{"formula": "RbSc(SO₄)₂", "sg": "P-3m1, trigonal", "xc": "r2SCAN+rVV10", "cell volume per atom [Å³ per atom]": 15.4}
{"formula": "InSCl", "sg": "Pmmn, orthorhombic", "xc": "r2SCAN+rVV10", "cell volume per atom [Å³ per atom]": 23.8}
{"formula": "Al₂WO₆", "sg": "P-31m, trigonal", "xc": "HSE06", "cell volume per atom [Å³ per atom]": 9.2}
{"formula": "Sc₂CoAl₄Si₂", "sg": "I4/mmm, tetragonal", "xc": "r2SCAN", "cell volume per atom [Å³ per atom]": 16.4}
{"formula": "Ba₅Ga₅Bi", "sg": "P-6m2, hexagonal", "xc": "r2SCAN", "cell volume per atom [Å³ per atom]": 31.4}
{"formula": "ZnSc₂Se₄", "sg": "Fd-3m, cubic", "xc": "r2SCAN", "cell volume per atom [Å³ per atom]": 23.8}
{"formula": "Pb₄RhSb₃O₁₃", "sg": "R3m, rhombohedral", "xc": "r2SCAN", "cell volume per atom [Å³ per atom]": 13.8}
{"formula": "Li₃Ni₄CoO₈", "sg": "C2/m, monoclinic", "xc": "r2SCAN", "cell volume per atom [Å³ per atom]": 8.4}
{"formula": "TcNi₂", "sg": "Immm, orthorhombic", "xc": "r2SCAN", "cell volume per atom [Å³ per atom]": 11.6}
{"formula": "Fe₃Co₄Al", "sg": "P4/mmm, tetragonal", "xc": "r2SCAN", "cell volume per atom [Å³ per atom]": 11.4}
{"formula": "NiWO₄", "sg": "P2/c, monoclinic", "xc": "r2SCAN+U", "cell volume per atom [Å³ per atom]": 10.7, "observed": "volume 10.65 Å³/atom (diffraction)"}
{"formula": "TlGaSe₂", "sg": "I4/mcm, tetragonal", "xc": "r2SCAN", "cell volume per atom [Å³ per atom]": 26.7, "observed": "volume 26.01 Å³/atom (diffraction)"}